| Formula | Space group | System | Functional | Remark | Result | measured |
|---|---|---|---|---|---|---|
| BaPtO₃ | No. 63 | in the SrPtO₃ lattice | DFT-HSE06 | - | calculated min. direct gap 2.568 eV | - |
| TaVMn₂ | No. 65 | - | DFT-PBEsol | doubtful: it relaxed to a cell whose proportions differ from the given one's by over 8% | density of electronic states g(E) within roughly 0.4 eV on either side of the Fermi level 0.476 states/eV per atom; largest normal-mode wavenumber at the simulation cell's Brillouin-zone center 345.4 cm-1 | - |
| CaTi₂O₅ | No. 59 | - | DFT-r2SCAN | - | lowest optical phonon frequency at Γ (imaginary shown as negative) 81.59 cm-1; mean κ_lat (T = 300 K) 5.956 W m-1 K-1; mean κ_lat of the monoisotopic crystal at T = 300 K 5.996 W m-1 K-1 | - |
| H2AsPZrO6 | P3m1 | - | rVV10 | doubtful: two programs disagree under rVV10 | CBM effective mass 0.95 m_0 | - |
| IrPtSn₄ | No. 123 | (001) biaxial strain, ε = -1.6% | DFT-r2SCAN | without LO-TO splitting | maximum zone-center phonon frequency (no LO-TO splitting) 183 cm-1 | - |
| Ta₃Sb | No. 223 | - | r²SCAN+D3(BJ) | - | cell volume per atom 18.0 Å^3/atom | volume = 18.24 Å³/atom (diffraction) |
| TiSn₂Se₆ | No. 12 | - | rVV10 | without LO-TO splitting | maximum zone-center phonon frequency (no LO-TO splitting) 243 cm-1 | - |
| Mo2CSi | Pmm2 | - | WC | - | density of electronic states g(E) within roughly 0.2 eV on either side of the Fermi level 0.506 states/eV per atom; ⟨v_F⟩ 3.881 10⁵ m/s | - |
| In₂S | No. 63 | -4.5% equibiaxial strain in (001), other strain components zero | r²SCAN+D4+SOC | - | density of electronic states g(E) within roughly 0.2 eV on either side of the Fermi level 0.207 states/eV per atom; strain energy per atom 50.73 meV atom⁻¹; ⟨σ_∥⟩ (tension positive) -8.564 GPa | - |
| zinc-blende ZnS | F-43m | - | DFT-r2SCAN | - | cell volume per atom 19.6 Å^3/atom | volume = 20.51 Å³/atom (diffraction) |
| AgCuIn₂Se₃S | No. 1 | - | DFT-PBEsol | - | transverse acoustic velocity v_T in polycrystalline form 1.821 km s⁻¹; Debye temperature Θ_D from the average sound velocity 209.5 K | - |
| TaRu5Al4 | P4/mmm | - | DFT-PBEsol | - | density of electronic states g(E) within roughly 0.2 eV on either side of the Fermi level 0.593 states/eV per atom; G_Hill 117.5 GPa; Young's modulus (Voigt–Reuss–Hill average) 300.8 GPa; single-crystal elastic constant C11 376.3 GPa; single-crystal elastic constant C12 154.8 GPa; single-crystal elastic constant C13 152.7 GPa | - |
| Co₄HfNbSi₄ | No. 65 | ε_[100] = +0.8%, uniaxial | DFT-r2SCAN | - | cell volume per atom 12.9 Å^3/atom | - |
| GaAl₂P₃ | No. 156 | (0001) biaxial strain, ε = -1.2% | DFT-r2SCAN | without LO-TO splitting | maximum zone-center phonon frequency (no LO-TO splitting) 458 cm-1 | - |
| Ir₂In₂B | No. 71 | - | DFT-HSE06 | - | density of electronic states g(E) within roughly 0.2 eV on either side of the Fermi level 0.263 states/eV per atom | - |
| AgSn₂ | No. 166 | - | DFT-PBEsol | - | density of electronic states g(E) within roughly 0.2 eV on either side of the Fermi level 0.526 states/eV per atom; ħω_p (directional average) 8.273 eV; intraband plasma energy for polarisation parallel to the basal plane 8.392 eV; Drude plasma energy ħω_p along the c axis 8.032 eV; ρ_0λ averaged over transport directions 8.755 10⁻¹⁶ Ω m²; basal-plane ρλ 8.526 10⁻¹⁶ Ω m² | - |